Simulation summary

CsLaS2 (R-3m), (11-20) biaxial strain, ε = +0.8%
functional: r²SCAN
c lattice constant: 24.45 Å
crystal density: 4.195 g/cm3
⟨dNN⟩: 3.088 Å
shortest bond length from La to its first coordination sphere: 2.926 Å
longest La–neighbour distance in the first coordination sphere: 2.941 Å
(11-20) out-of-plane strain: -0.501 %
observed: unstrained CsLaS2 (α-NaFeO2 type, R-3m): a = 4.306, c = 24.08 Å (X-ray diffraction)

Ge2BiSc3Te8 (Pm), ε_[010] = +1.5%, uniaxial
functional: r2SCAN+rVV10
remark: doubtful: two programs disagree under rev-vdW-DF2
c lattice constant: 14.42 Å

Pt4GeTe5 (R-3m), -2.4% biaxial strain in the (11-20) plane
functional: r²SCAN
c lattice constant: 47.05 Å
crystal density: 11.53 g/cm3
⟨dNN⟩: 2.715 Å
shortest bond length from Te to its first coordination sphere: 2.685 Å
longest Te–neighbour distance in the first coordination sphere: 2.904 Å
(11-20) out-of-plane strain: 2.431 %

Pt2Si (I4/mmm), (100) biaxial strain, ε = +3.6%
functional: r²SCAN
c lattice constant: 6.179 Å
crystal density: 14.61 g/cm3
⟨dNN⟩: 2.455 Å
shortest bond length from Si to its first coordination sphere: 2.455 Å
longest Si–neighbour distance in the first coordination sphere: 2.543 Å
(100) out-of-plane strain: -4.430 %
observed: unstrained Pt2Si (ZrH2 type, I4/mmm): a = 3.93, c = 5.92 Å; unstrained Pt2Si (α, ZrH2 type, I4/mmm): density = 15.196 g/cm³ (at 34 at.% Si, X-ray density)

PdPtSi2 (P4mm), ε_[100] = +1%, uniaxial
functional: r²SCAN
c lattice constant: 4.942 Å
crystal density: 10.31 g/cm3
⟨dNN⟩: 2.429 Å
shortest bond length from Si to its first coordination sphere: 2.425 Å
longest Si–neighbour distance in the first coordination sphere: 2.550 Å
average strain perpendicular to the loading direction: -0.364 %

scheelite-type LuVO4, ε_[100] = +2.4%, uniaxial
functional: r²SCAN
c lattice constant: 10.94 Å
crystal density: 6.995 g/cm3
⟨dNN⟩: 1.828 Å
shortest bond length from O to its first coordination sphere: 1.725 Å
longest O–neighbour distance in the first coordination sphere: 1.739 Å
average strain perpendicular to the loading direction: -0.821 %
observed: unstrained LuVO4 (zircon type, I41/amd): density = 6.23 g/cm³

MgScAl6 (P4/mmm), +0.5% biaxial strain in the (001) plane
functional: r²SCAN
remark: doubtful: the k-mesh, or the interpolation on it, may be too coarse
c lattice constant: 4.084 Å
shortest bond length from Mg to its first coordination sphere: 2.893 Å
longest Mg–neighbour distance in the first coordination sphere: 2.912 Å

Ba5AuZn4 (P4/mmm), ε_[100] = +0.75%, uniaxial
functional: r²SCAN
c lattice constant: 20.51 Å
crystal density: 5.671 g/cm3
⟨dNN⟩: 3.503 Å
shortest bond length from Au to its first coordination sphere: 3.472 Å
longest Au–neighbour distance in the first coordination sphere: 3.472 Å
average strain perpendicular to the loading direction: -0.193 %

Co4AgRu5 (P4/mmm), ε_[100] = -1%, uniaxial
functional: GGA-PBEsol
c lattice constant: 18.57 Å
crystal density: 11.39 g/cm3
⟨dNN⟩: 2.523 Å
shortest bond length from Ag to its first coordination sphere: 2.567 Å
longest Ag–neighbour distance in the first coordination sphere: 2.873 Å
average strain perpendicular to the loading direction: 0.308 %

La4Pb2O (I4/mmm), ε_[100] = -3.6%, uniaxial
functional: r²SCAN
c lattice constant: 18.34 Å
crystal density: 7.787 g/cm3
⟨dNN⟩: 2.904 Å
shortest bond length from La to its first coordination sphere: 2.344 Å
longest La–neighbour distance in the first coordination sphere: 4.070 Å
average strain perpendicular to the loading direction: 1.256 %

CsRbBrI (P4/mmm), -1% uniaxial strain along [100]
functional: GGA-PBEsol
c lattice constant: 7.203 Å
crystal density: 3.646 g/cm3
⟨dNN⟩: 3.602 Å
shortest bond length from Cs to its first coordination sphere: 3.602 Å
longest Cs–neighbour distance in the first coordination sphere: 3.667 Å
average strain perpendicular to the loading direction: 0.369 %

CuAl2Se4 (R-3m)
functional: r2SCAN+D3(BJ)
remark: doubtful: two programs disagree under rev-vdW-DF2
c lattice constant: 38.48 Å

1T-PtSe2
functional: r2SCAN+D3(BJ)
remark: doubtful
c lattice constant: 5.213 Å
observed: a = 3.728, c = 5.081 Å (Cd(OH)2 type, 293 K, X-ray powder diffraction)

anti-Ruddlesden–Popper Ca4As2O (I4/mmm), (100) biaxial strain, ε = +0.75%
functional: HSE
c lattice constant: 15.55 Å
crystal density: 3.357 g/cm3
⟨dNN⟩: 2.588 Å
shortest bond length from O to its first coordination sphere: 2.266 Å
longest O–neighbour distance in the first coordination sphere: 2.290 Å
(100) out-of-plane strain: -0.283 %
observed: unstrained Ca4As2O (I4/mmm): c = 15.449 Å

CdLaCuAsP (Cm)
functional: GGA-PBEsol
remark: doubtful
c lattice constant: 7.013 Å
mean radius of the first coordination shell around the cadmium site: 2.691 Å

ScRhAuSn (I-4m2)
functional: r²SCAN
remark: doubtful
c lattice constant: 7.280 Å

YNiIn (P-62m), (10-10) biaxial strain, ε = +1%
functional: r²SCAN
c lattice constant: 3.804 Å
crystal density: 7.183 g/cm3
⟨dNN⟩: 2.790 Å
shortest bond length from Y to its first coordination sphere: 2.924 Å
longest Y–neighbour distance in the first coordination sphere: 3.292 Å
(10-10) out-of-plane strain: -1.048 %
observed: unstrained YNiIn (Fe2P type, P-62m): a = 7.486, c = 3.784 Å

Co4NiCu3 (R-3m), (10-10) biaxial strain, ε = +1%
functional: GGA-PBEsol
c lattice constant: 12.25 Å
crystal density: 9.277 g/cm3
⟨dNN⟩: 2.466 Å
shortest bond length from Co to its first coordination sphere: 2.466 Å
longest Co–neighbour distance in the first coordination sphere: 2.500 Å
(10-10) out-of-plane strain: -0.843 %

Pb3CdSe2Te2 (R-3m), +0.75% biaxial strain in the (11-20) plane
functional: r²SCAN
c lattice constant: 43.52 Å
crystal density: 7.819 g/cm3
⟨dNN⟩: 3.078 Å
shortest bond length from Pb to its first coordination sphere: 3.097 Å
longest Pb–neighbour distance in the first coordination sphere: 3.250 Å
(11-20) out-of-plane strain: -0.814 %

Al6C3N2 (R-3m), ε_[1-100] = +1%, uniaxial
functional: r²SCAN
c lattice constant: 40.17 Å
crystal density: 3.038 g/cm3
⟨dNN⟩: 1.900 Å
shortest bond length from Al to its first coordination sphere: 1.816 Å
longest Al–neighbour distance in the first coordination sphere: 2.018 Å
average strain perpendicular to the loading direction: -0.247 %
observed: unstrained Al6C3N2 (15R, R-3m): a = 3.248, c = 40.03 Å; unstrained Al6C3N2 (R-3m): density = 3.076 g/cm³ (X-ray density, X-ray diffraction)

anatase TiO2 (I41/amd), -0.5% uniaxial strain along [100]
functional: HSE
c lattice constant: 9.628 Å
crystal density: 3.908 g/cm3
⟨dNN⟩: 1.924 Å
shortest bond length from O to its first coordination sphere: 1.921 Å
longest O–neighbour distance in the first coordination sphere: 1.988 Å
average strain perpendicular to the loading direction: 0.193 %
observed: unstrained TiO2 (anatase, I41/amd): a = 3.78, c = 9.51 Å (single crystal), density = 3.9 g/cm³

CsRuO3 (R-3m)
functional: r²SCAN
remark: doubtful
c lattice constant: 20.13 Å

In3Ga4P4As3 (R3m)
functional: HSE
remark: doubtful: the cell may not be fully relaxed
c lattice constant: 69.87 Å
shortest bond length from Ga to its first coordination sphere: 2.363 Å
longest Ga–neighbour distance in the first coordination sphere: 2.477 Å

Fe2Ni7 (P-62m), +2.4% biaxial strain in the (10-10) plane
functional: r²SCAN
c lattice constant: 2.505 Å
crystal density: 8.639 g/cm3
⟨dNN⟩: 2.391 Å
shortest bond length from Fe to its first coordination sphere: 2.351 Å
longest Fe–neighbour distance in the first coordination sphere: 2.550 Å
(10-10) out-of-plane strain: -1.973 %